Q: What does r²SCAN give for hexagonal Nb2ZnC (#194) (-1% biaxial strain in the (10-10) plane) (remark: without LO-TO splitting)?
A: The maximum zone-center phonon frequency (no LO-TO splitting) is 663 cm^-1.

Q: What does LDA give for LiCuSc2Se4 (I-42m) (+1.8% shear strain between [100] and [001])?
A: The computed lowest direct band-gap energy E_dir is 1.539 eV.

Task: estimate the HSEsol result for LaScPt2Zn (I-4m2) (-3% biaxial strain in the (001) plane).
Answer: computed band gap 0.00 eV

Task: estimate the r²SCAN result for orthorhombic TiV2Co6Sn3 (#71) (at 8 GPa).
Answer: density of states within about 0.4 eV of the Fermi energy 0.409 states/eV per atom, near-EF spin polarization 97.28 % and maximum spin magnetic moment on a single atom 1.196 Bohr magnetons

Task: estimate the r²SCAN+SOC result for monoclinic AgAu3Br3I (#8) (remark: doubtful).
Answer: harmonic average of the effective mass of holes over crystal directions 1.946 mₑ

Q: What does PBEsol+DMFT give for HfTiN (Cmmm)?
A: The largest paramagnetic-state d-shell local moment at long times is 0.084 Bohr magnetons, the largest instantaneous d-shell moment m_inst is 1.538 Bohr magnetons and the mass enhancement factor is 1.101.

Q: What does r²SCAN give for Mg2Au3Sb (P-3m1)?
A: The bulk resistivity × MFP, c direction is 10.20 10⁻¹⁶ Ω m².

Task: estimate the PBEsol result for orthorhombic Ba2WO5 (#62) (+2% uniaxial strain along [001]).
Answer: volume 15.1 Å^3/atom

Q: What does MS0 give for tetragonal AuPd2In (#123)?
A: The volume is 16.2 Å^3/atom.

Task: estimate the r²SCAN result for orthorhombic Au2GeSe3 (#44) (remark: without LO-TO splitting).
Answer: maximum zone-center phonon frequency (no LO-TO splitting) 254 cm^-1

Q: What does HSE06 give for CdZn3SSe3 (P3m1)?
A: The computed lowest direct band-gap energy E_dir is 1.870 eV.

Task: estimate the HSEsol result for tetragonal Hf2Si (#140) (+2.4% biaxial strain in the (001) plane, other dimensions held).
Answer: wavenumber of the lowest-lying optical phonon at the Brillouin zone centre (negative if imaginary) 99.15 cm^-1

Task: estimate the MACE-MPA-0 (machine-learned potential) result for rhombohedral V3N2 (#167).
Answer: wavenumber of the lowest-lying optical phonon at the Brillouin zone centre (negative if imaginary) 147.2 cm^-1

Task: estimate the PET-OMat-S (machine-learned potential) result for orthorhombic PdCu3 (#63).
Answer: volume 12.8 Å^3/atom
When PdCu3 (P4/mmm) is measured, the volume is 12.50 Å³/atom (diffraction).

Q: What does r²SCAN give for rhombohedral InGaAl3As5 (#160) (on the lattice of InGaAl3P5)?
A: The nearest-neighbor distance averaged over all atoms is 2.385 Å and the mean bond length between the As site and its 4 nearest neighbours is 2.409 Å.

Task: estimate the BEEF-vdW result for orthorhombic NbAu2 (#63).
Answer: computed band gap 0.00 eV

Q: What does r²SCAN+D3(BJ) give for monoclinic Y2AsPSe8 (#5) (remark: without LO-TO splitting)?
A: The maximum zone-center phonon frequency (no LO-TO splitting) is 444 cm^-1.

Task: estimate the r²SCAN result for Ta2Rh (I4/mcm) (on the lattice of Ta2Co).
Answer: computed band gap 0.00 eV

Q: What does r²SCAN give for trigonal RuIr2 (#164)?
A: The density of states within about 0.2 eV of the Fermi energy is 0.868 states/eV per atom, the mean carrier speed at the Fermi energy is 6.692 10⁵ m/s, the free-carrier plasma energy averaged over all directions is 9.658 eV, the ab-plane unscreened plasma frequency is 10.10 eV, the Drude plasma energy ħω_p along the c axis is 8.715 eV and the mean ρ0 × λ over crystal directions is 4.127 10⁻¹⁶ Ω m².

Task: estimate the r²SCAN result for rhombohedral KNaBa2Br6 (#146).
Answer: volume 39.5 Å^3/atom

Q: What does HSE06 give for monoclinic Mg2B3 (#12) (remark: doubtful: it relaxed to a cell whose proportions differ from the given one's by over 8%)?
A: The volume is 13.6 Å^3/atom.

Q: What does r²SCAN give for Ti3Mo3Ge2Si (P-62m)?
A: The density of states within about 0.2 eV of the Fermi energy is 0.761 states/eV per atom.

Q: What does vdW-DF3-opt1 give for Ca3LaFe4C4 (I4mm)?
A: The density of states within about 0.4 eV of the Fermi energy is 0.795 states/eV per atom.

Task: estimate the GAM result for rhombohedral MnNi2Zn4 (#166).
Answer: density of states within about 0.2 eV of the Fermi energy 0.460 states/eV per atom, near-EF spin polarization -22.23 % and maximum spin magnetic moment on a single atom 3.925 Bohr magnetons

Task: estimate the HSE06 result for SrCaZnGa (F-43m).
Answer: B0 32 GPa

Task: estimate the MACE-MPA-0 (machine-learned potential) result for tetragonal HfTaAu (#129).
Answer: c44 78.19 GPa, Poisson's ratio (Voigt–Reuss–Hill average) 0.342, longitudinal sound velocity vl (polycrystalline) 3.921 km s⁻¹, shear sound speed (polycrystalline) 1.923 km s⁻¹ and ΘD (elastic) 241.1 K

Q: What does PBEsol give for CdSiPSb (I212121)?
A: The wavenumber of the lowest-lying optical phonon at the Brillouin zone centre (negative if imaginary) is 43.03 cm^-1.

Task: estimate the LDA result for CoGa2Se4 (I-42m) (-1.5% biaxial strain in the (001) plane).
Answer: net magnetic moment μ 0.00 Bohr magnetons per atom

Task: estimate the PBEsol result for Cu3Au-type Pt3In (+2.25% uniaxial strain along [111], other dimensions held) (remark: without LO-TO splitting).
Answer: maximum zone-center phonon frequency (no LO-TO splitting) 178 cm^-1

Task: estimate the r²SCAN0 result for trigonal BiTeF (#156) (-0.8% uniaxial strain along [11-20]).
Answer: computed band gap 2.54 eV

Q: What does r²SCAN give for tetragonal BaCa4Cd (#123) (+1.5% biaxial strain in the (001) plane)?
A: The a is 4.048 Å, the length of lattice vector c is 15.24 Å, the mass per unit volume is 2.725 g/cm3, the nearest-neighbor distance averaged over all atoms is 3.665 Å, the smallest first-neighbour distance of cadmium is 3.364 Å and the maximum distance from Cd to its first-shell neighbors is 3.364 Å.

Q: What does LDA give for half-Heusler ZrPtPb?
A: The enthalpy of formation is -0.79 eV/atom.